- Ti2MoGa in P4/mmm: GGA-PBEsol mean atomic volume 15.3 Å³/atom
- Pb2SSe in I41/amd: HSE mean atomic volume 28.0 Å³/atom
- KF2 in R-3m: optPBE-vdW mean atomic volume 21.3 Å³/atom
- RhAl3 in Cmcm: PET-OMAD-S (machine-learned potential) mean atomic volume 14.4 Å³/atom
- Cu2SnTe3 in Imm2: HSE mean atomic volume 29.0 Å³/atom
- rhombohedral WS2: rev-vdW-DF2 mean atomic volume 18.0 Å³/atom [lab value: volume 17.74 Å³/atom (diffraction)]
- Ca3GaO in Pm-3m: r²SCAN mean atomic volume 21.8 Å³/atom
- W5S6Se4 in Cm: rVV10 mean atomic volume 19.8 Å³/atom